Simulation summary

Formula, Space group, Theory, Mean atomic volume [Å^3/atom], lab value
monoclinic monocalcium gallate, -, r2SCAN meta-GGA, 13, volume 13.29 Å³/atom (diffraction)
Mg5CdS6, C2/m, r2SCAN meta-GGA, 18, -
KIn2Sb2, R-3m, r2SCAN+rVV10, 35, -
Gd4W4SiO20, I4_1/a, r2SCAN meta-GGA, 13, -
Cu4SnAs4P6, R3m, r2SCAN meta-GGA, 20, -
In4Te2S, Pnnm, r2SCAN+rVV10, 30, -
CsAcSiO4, P2_12_12_1, r2SCAN meta-GGA, 16, -
Y2VO5, Pnma, r2SCAN meta-GGA, 13, -
Zn7InCrSn3ON11, Pm, r2SCAN meta-GGA, 13, -
KBaSb, P63/mmc, r2SCAN+rVV10, 38, -
CuPd2O3, Cccm, r2SCAN+U, 12, -
CoSnTa2O8, P-421m, r2SCAN+U, 12, -
WMoTeSe3, Pmn2_1, r2SCAN+rVV10, 22, -
Cs2BaHgSiTe5, Pnma, r2SCAN meta-GGA, 41, -
Ga2TeSe, R3m, r2SCAN+rVV10, 27, -
LuCo4Sn3Sb9, R3, r2SCAN+rVV10, 22, -
Sn17Te7S24Cl20, P1, r2SCAN+rVV10, 28, -
zeta-V2O5, C2/m, r2SCAN+rVV10, 12, V2O5 (Pmmn): volume 12.91 Å³/atom (diffraction)
PtGeSe, Pca21, r2SCAN+rVV10, 18, volume 18.24 Å³/atom (diffraction)
Cu2Zn2Ga, P3m1, r2SCAN meta-GGA, 14, -
rock-salt magnesium polonide, -, r2SCAN meta-GGA, 29, -
Al2Ti6N9H2, P-3m1, r2SCAN meta-GGA, 10, -
MoBe2C2, P6_3/mmc, r2SCAN meta-GGA, 8, -
Y2HfO5, C2/c, r2SCAN meta-GGA, 14, -
MgZn2-type TmOs2, -, r2SCAN meta-GGA, 17, -
CuSbSe, Pbcn, r2SCAN+rVV10, 24, -
Rb5Ge2H4, P-1, r2SCAN meta-GGA, 42, -
BaPr3Cu4, P-6m2, r2SCAN+rVV10, 28, -
Y3SnN, Pm-3m, r2SCAN meta-GGA, 22, -
MgS2O6Cl2, P-3, optB86b-vdW, 19, -
ScMn3Co4Sb4, P-43m, r2SCAN meta-GGA, 17, -
Cu2ZnGeTe4, Pc, r2SCAN+rVV10, 27, -